Computed values

PET-OMAD-S (machine-learned potential) predicts that corundum-type In$_{2}$O$_{3}$ in R-3c ((0001) biaxial strain, ε = +1%) has a cell volume per atom of 12.9 Å3/atom. As measured, unstrained In2O3 (R-3c) has a volume of 12.61 Å³/atom (diffraction).
SevenNet-0 (machine-learned potential) predicts that YSc$_{2}$InN$_{4}$ in Pmm2 ((001) biaxial strain, ε = +2.4%) has a cell volume per atom of 13.1 Å3/atom.
MACE-MPA-0 (machine-learned potential) gives SnGeTe$_{2}$ in R-3m ((11-20) biaxial strain, ε = -1%) a strain energy E$_{s}$ of 1.578 meV/atom and an average of the two in-plane principal stresses (tension taken as positive) of -0.859 GPa.
r²SCANh gives Ga$_{2}$ScAlO$_{6}$ in R3 (R3-type order, 12% pairs of dissimilar atoms) (remark: doubtful: it includes the strain energy of another functional's geometry) an E − E(R3 order, 75% unlike pairs) of 4.124 meV/atom.
DFT (PBE) predicts that CuO in P4$_{2}$/mmc (uniaxial [001] strain of +2.4%, laterally clamped) has a nearest-neighbor distance averaged over all atoms of 1.981 Å, a d$_{min}$(O–first shell) of 1.981 Å and a largest O–ligand distance in the first coordination shell of 1.981 Å.
DFT (PBE) predicts that ZrHfC$_{2}$ in P4/mmm has a density of states at the Fermi energy of 0.139 states/eV per atom.
DFT (r2SCAN) predicts that t-HfO$_{2}$ (remark: doubtful: it includes the strain energy of another functional's geometry) has an energy difference ΔE with respect to the Pbca phase of 40.44 meV/atom.
revPBE+D3(BJ) predicts that AlB$_{2}$N$_{2}$As in Cm has a density of states N(E) averaged over approximately E$_{F}$ ± 0.2 eV of 0.143 states/eV per atom.
SevenNet-l3i5 (machine-learned potential) predicts that Fe$_{2}$SeTe in P-6m2 (+1.5% [1-100] uniaxial strain) has a cell volume per atom of 17.0 Å3/atom.
PET-OMat-S (machine-learned potential) gives Ca3Ag3PAs2 in P-6 a cell volume per atom of 21.3 Å3/atom.
DFT (PBE) predicts that WMoN$_{2}$ in P-3m1 ((0001) biaxial strain, ε = -2%) has a cell volume per atom of 9.9 Å3/atom.
DFT (LDA) gives Ti$_{3}$Zr$_{3}$C$_{4}$ in P3m1 a density of states N(E) averaged over approximately E$_{F}$ ± 0.2 eV of 0.266 states/eV per atom.
DFT (PBEsol) predicts that Al$_{4}$Hf$_{3}$C$_{6}$ in R-3m ((0001) biaxial strain, ε = -0.75%) has a strain energy E$_{s}$ of 2.108 meV/atom and an average of the two in-plane principal stresses (tension taken as positive) of -3.872 GPa.
DFT (PBEsol) gives InAlO$_{3}$ in R3m ((10-10) biaxial strain, ε = -1.5%) a calculated lowest direct bandgap of 2.359 eV.
DFT (PBEsol) predicts that Cu$_{3}$PSb in P-6m2 (at 10 GPa) (remark: doubtful: the k-mesh, or the interpolation on it, may be too coarse) has a density of states N(E) averaged over approximately E$_{F}$ ± 0.2 eV of 0.605 states/eV per atom.
SCAN gives HgZnS$_{2}$ in Cm (+3% [010] uniaxial strain) a directionally averaged hole effective mass (harmonic mean) of 0.287 mₑ.
HSE06@PBE gives alpha-LiAlO2 in R-3m (+0.5% biaxial strain in the (0001) plane) a calculated lowest direct bandgap of 8.315 eV.
WC gives Sr2TiReO6 in Fm-3m (remark: doubtful: it includes the strain energy of another functional's geometry) a ΔE$_{f}$ of -2.71 eV/atom.
PBE+D3(BJ) predicts that NbMo$_{3}$S$_{8}$ in Imm2 ((001) biaxial strain, ε = -1%) has a cell volume per atom of 17.2 Å3/atom.
HSE06@PBE predicts that BeCdSi$_{2}$P$_{4}$ in I-4 (at 4 GPa) has a calculated band gap of 1.99 eV.
DFT (PBE) predicts that InGaAlSb$_{3}$ in P3m1 (remark: doubtful) has an elastic modulus C$_{44}$ of 21.82 GPa, a ν$_{H}$ of 0.265, a Vickers hardness predicted by an empirical model of 3.558 GPa, a polycrystalline longitudinal sound velocity of 3.873 km/s, a transverse acoustic velocity v$_{T}$ in polycrystalline form of 2.190 km/s and a Debye temperature (elastic) of 227.2 K.
DFT (r2SCAN) predicts that B1 LaSb has a cell volume per atom of 35.3 Å3/atom. Measurements on it find a volume of 33.93 Å³/atom (diffraction).
GFN1-xTB (tight binding) predicts that InGa$_{2}$P$_{2}$As in Imm2 (+2.4% [100] uniaxial strain) has a cell volume per atom of 24.0 Å3/atom.
revPBE+D3 gives BiSbSe2Te in R3m (+0.75% biaxial strain in the (0001) plane) a strain energy E$_{s}$ of 0.734 meV/atom and an average of the two in-plane principal stresses (tension taken as positive) of 0.572 GPa.
DFT (PBEsol) gives Sn3SiO8 in R-3 (remark: doubtful) a directionally averaged hole effective mass (harmonic mean) of 2.400 mₑ.
vdW-DF predicts that BN in P-6m2 ((0001) biaxial strain, ε = +3%) (remark: doubtful) has a conduction-band effective mass of 1.23 mₑ.
r²SCAN+D3(BJ) gives ZrSnS$_{2}$Se$_{2}$ in Cm ((100) biaxial strain, ε = +1.2%) a largest Se–ligand distance in the first coordination shell of 2.791 Å and a strain along the (100) plane normal of -0.953 %.
DFT (PBE) gives a sheet of AlPN2 (-0.8% biaxial strain in its plane) an EA of 4.34 eV.
r²SCAN+D3(BJ) predicts that alpha-AuO$_{2}$F$_{6}$ has a lattice parameter a of 4.722 Å, a lattice parameter b of 4.962 Å, a lattice constant c of 5.072 Å, a ρ of 5.054 g/cm³, a nearest-neighbor distance averaged over all atoms of 1.751 Å and a d$_{min}$(Au–first shell) of 1.917 Å. Experiment gives it a = 4.935, b = 4.98, c = 5.013 Å (single crystal, 151 K, single-crystal X-ray diffraction, on the paper's own axes).
GW (G0W0 from PBE) gives HfZrN$_{2}$F$_{2}$ in P-4m2 (uniaxial [110] strain of +3%, laterally clamped) a calculated band gap of 4.47 eV.
DFT (PBEsol) predicts that hexagonal InN (-0.75% [1-100] uniaxial strain) has a strain energy E$_{s}$ of 0.436 meV/atom and a uniaxial normal stress (compression negative) of -1.085 GPa.
SevenNet-l3i5+D3(BJ) (machine-learned potential) gives In$_{3}$GaAl$_{2}$Sb$_{6}$ in Cm a polycrystalline shear modulus in the Voigt-Reuss-Hill approximation of 14.12 GPa, a Hill-averaged Young's modulus of 38.30 GPa, a ν$_{H}$ of 0.356, a Vickers hardness predicted by an empirical model of 2.132 GPa, a polycrystalline longitudinal sound velocity of 3.478 km/s and a transverse acoustic velocity v$_{T}$ in polycrystalline form of 1.645 km/s.